Computed values

Formula, Symmetry, System, Theory, Remark, Electron band mass [m₀], observed
NaScSe2, P3m1, on the lattice of CuScSe2, HSEsol, doubtful, 0.91, -
PbSe8SrW2, "I-4, no. 82", -, r2SCAN, doubtful: two programs disagree under PBEsol, 1.59, -
BaCd2Cs2Se4, "C2/m, no. 12", -, PBEsol, -, 0.22, -
Ga2O3, "C2/m, no. 12", -, r2SCAN, -, 0.26, "Ga2O3 (β, C2/m): electron mass = 0.28 m_e (isotropic average, n-type, optical Hall effect)"
AsAuTe, "C2/c, no. 15", -, r2SCAN, doubtful, 0.20, -
BeF4K2, "I-42m, no. 121", -, SCAN, -, 0.63, -
Au2MgS3SeSi, "Cm, no. 8", -, PBEsol, -, 0.48, -
4H-ZnS, P63mc, +3.6% shear strain between [0001] and [1-100], vdW-DF2, -, 0.14, unstrained ZnS (F-43m): electron mass = 0.2 m_e (infrared cyclotron resonance in pulsed fields)
BiFeTe, "P21/c, no. 14", on the lattice of FeSbTe, PBEsol, doubtful: the gap is so narrow that the bands may be inverted, 0.74, -
SiH4, I-43m, -, optPBE-vdW, -, 1.01, -
SrNb2O6, P-31m, "-2.4% biaxial strain in the (0001) plane, other dimensions held", vdW-DF2, -, 1.40, -
CdPb4Te5, "P-6m2, no. 187", -, r2SCAN, doubtful: the gap is so narrow that the bands may be inverted, 0.30, -